Simulation summary

## ZnB2Se4 (I-4)
r²SCAN+rVV10 results
ΔEf: -0.34 eV per atom

## W3N(10-11) (R-3c)
r²SCAN results
surface energy: 2.88 J/m^2

## KAl3SnP4 (P3m1), temperature: 300
Boltzmann equation in r²SCAN+rVV10 results
average κL at room temperature (BTE, r2SCAN): 10.98 W/mK
κ_lat along the lowest-conductivity axis (T = 300 K, r2SCAN+rVV10): 2.60 W/mK
maximum-to-minimum directional phonon thermal conductivity ratio at room temperature from vdW-corrected r²SCAN: 5.8
mean phonon Γ/ω (r2SCAN+vdW, 300 K): 0.6 %
fractional contribution of intermode tunnelling to κph at room temperature from the phonon Boltzmann equation in r2SCAN: 0.81 %

## InN (Pa-3)
r²SCAN results
shear modulus of elasticity: 61 GPa
Young's modulus of elasticity: 159 GPa

## Zn5Ga12O2N14 (Imm2), temperature: 300
Boltzmann equation in the hybrid HSE06 results
average κL at room temperature (HSE06, BTE): 38.47 W/mK
smallest principal value of the HSE06 BTE lattice thermal conductivity tensor at room temperature: 9.82 W/mK
max-to-min anisotropy ratio of the phonon thermal conductivity at room temperature from HSE06 BTE calculations: 5.51
average fractional linewidth Γ/ω at room temperature from the HSE06 phonon BTE: 0.40 %
off-diagonal fraction κOD/κL at room temperature from phonon Boltzmann transport at the HSE06 level: 0.76 %

## Sc2SnSbTe2(1 0 1) (P-4m2)
r²SCAN+rVV10 results
surface energy: 0.64 J/m^2

## Cs4Sn2Br3Cl9 (Cmm2), temperature: 300
r²SCAN results
max. principal κL (300 K, BTE, r2SCAN): 0.37 W/mK
isotropic average of the lattice thermal conductivity tensor at room temperature without isotopic disorder (phonon Boltzmann equation, r2SCAN meta-GGA): 0.36 W/mK
4-phonon to total scattering rate ratio for heat-carrying modes (phonon BTE, r2SCAN, 300 K): 20.9 %
κ-weighted median phonon MFP (r2SCAN, BTE, 300 K): 7.4 nm
b-axis lattice thermal conductivity at room temperature from the Boltzmann transport equation with r2SCAN: 0.37 W/mK

## LuCuTe2 (P3m1)
r²SCAN results
theoretical density: 7.50 g/cm³
E_compound − E_competing phases: 37 meV atom⁻¹
cohesive energy: 4.16 eV per atom

## GdFeO3 (P63cm)
r²SCAN+U results
lowest optical phonon frequency ω_opt(Γ): 75 1/cm

## Zr8Re (R-3)
r²SCAN results
theoretical density: 7.61 g/cm³
E_compound − E_competing phases: 14 meV atom⁻¹
cohesive energy: 5.96 eV per atom
density of states at the Fermi energy: 1.20 per eV per atom

## (PH4)Br·3HF (R3)
r²SCAN+rVV10 results
theoretical density: 2.06 g/cm³
E_compound − E_competing phases: 49 meV atom⁻¹
cohesive energy: 2.91 eV per atom

## Ce2Ta3Nb3Se6S6 (P-62m)
r²SCAN results
calculated band gap Eg: 0.15 eV

## CsRb3(SeH)2I2 (R3m)
HSE results
calculated band gap Eg: 4.17 eV

## inverse spinel MgCo2O4 (Imma)
r²SCAN results
theoretical density: 5.06 g/cm³
E_compound − E_competing phases: 98 meV atom⁻¹
cohesive energy: 4.96 eV per atom

## RbHgZnF6 (P4_2/mmc)
r²SCAN results
shear modulus of elasticity: 27 GPa
Young's modulus of elasticity: 73 GPa

## Ti3TaS4 (P-6m2)
r²SCAN results
net magnetic moment μ: 0.00 μB per atom

## Mg2HgTe3 (I-4m2)
HSE06 with spin-orbit coupling where it matters, at 300 K results
valence-band DOS effective mass md* from HSE06: 0.78 mₑ
electron density-of-states effective mass (HSE06): 0.15 mₑ

## LiCaSb (Pnma)
r²SCAN results
ΔEf: -1.11 eV per atom

## YSnI (P4/nmm)
r²SCAN results
mean atomic volume: 31.3 Å³ per atom

## Ag2AuIrS4(1 0 0) (Pbam)
r²SCAN results
surface energy: 0.60 J/m^2

## HfTi2N3(1 0 5) (Immm)
r²SCAN results
work function Φ: 2.59 eV

## Bi2CdMnO6 (R3)
r²SCAN+U results
shear modulus of elasticity: 26 GPa
Young's modulus of elasticity: 71 GPa

## NaGaTe2 (Pmc2_1)
r²SCAN results
ε_elec from r2SCAN: 5.81

## Pt5SeS4 (P42/m), temperature: 300
r²SCAN results
κph ∥ c (300 K, BTE, r2SCAN): 44.74 W/mK

## SrMnTh2N5 (I4/mcm)
r²SCAN results
shear modulus of elasticity: 84 GPa
Young's modulus of elasticity: 213 GPa

## KNaCaHgBiP (Pmc21)
r²SCAN+rVV10 results
net magnetic moment μ: 0.00 μB per atom

## Mg4NiO5 (I4/mmm), temperature: 300
Boltzmann equation in r²SCAN+U results
remark: without scattering by spins
average κ_lat (r2SCAN+U, 300 K): 31.0 W/mK
smallest principal value of the lattice thermal conductivity tensor at room temperature from the Boltzmann transport equation with r²SCAN+U: 23.79 W/mK
κL,max/κL,min at room temperature from the r²SCAN+U phonon BTE: 1.45

## InAlP2 (I-42d)
ensemble Monte Carlo (on r²SCAN's valleys corrected by HSE06) results
relative decrease in electron velocity between the peak-velocity field and twice that field: 8 %
electron vd,max: 1.19 10⁷ cm/s
field E at which electron vd reaches 90% of v_max: 34 kV/cm
longitudinal electron mobility (∥ E, Monte Carlo): 630 cm²/(V s)
average electron energy at 100 kV/cm: 0.229 eV
average electron velocity over the first 50 nm at 100 kV/cm: 1.42 10⁷ cm/s

## Cd2ZnO3 (Imm2)
HSE results
electron Fermi-surface complexity factor calculated with the HSE06 hybrid functional: 0.9
HSE06 conduction-band effective mass in the light-mass direction: 0.18 mₑ
HSE06 electron effective mass along the heaviest direction: 0.20 mₑ
assured Nv*K* for electrons (HSE06): 0.9
assured HSE06 electron DOS effective mass: 0.18 mₑ
limited electron m*_DOS (HSE06): 0.18 mₑ

## TaCo4Ga3 (R-3m)
r²SCAN results
shear modulus of elasticity: 85 GPa
Young's modulus of elasticity: 221 GPa

## MnAl2O4 spinel (Fd-3m), temperature: 300
Boltzmann equation in PET-OMat, on a structure that the potential relaxed and DFT didn't results
MLIP-BTE average phonon linewidth normalized by frequency at room temperature: 1.55 %
relative coherence contribution to the lattice thermal conductivity at room temperature (BTE, machine-learned potential): 7.05 %
MLIP-BTE ratio of four-phonon to total scattering for heat-conducting modes at room temperature: 3.2 %
phonon mean-free-path at a normalised accumulated thermal conductivity of 0.5 at room temperature (Peierls–Boltzmann equation, ML interatomic potential): 34.2 nm

## Ca3(BO3)2 (Pnnm)
r²SCAN, at 300 K with vibrations results
r2SCAN volume at room temperature including vibrational effects: 12.52 Å³ per atom
experiment: Ca3(BO3)2 (R-3c): volume = 11.59 Å³/atom (diffraction)